BaTa2Se2S4 in Cm was studied in PET-MAD-S 1.6 (machine-learned potential), where its Debye temperature from elastic wave velocities equals 186.7 K. FeSbTe in P21/c was studied in DFT-LDA, where its calculated E_g (direct) equals 0.451 eV. Within HSE06 hybrid DFT, Cs4CrS4 in I-42m is found to have a volume of 38 Å³/atom. Within r²SCAN+D3(BJ), ZnP2 in Pna2_1 is found to have a directional harmonic mean hole mass ⟨1/m_h*⟩⁻¹ of 0.405 m_0. Experimentally, ZnP2 (P21/c) has a hole mass of 4.27 m_e (along a, exciton reflectivity and transmission spectra).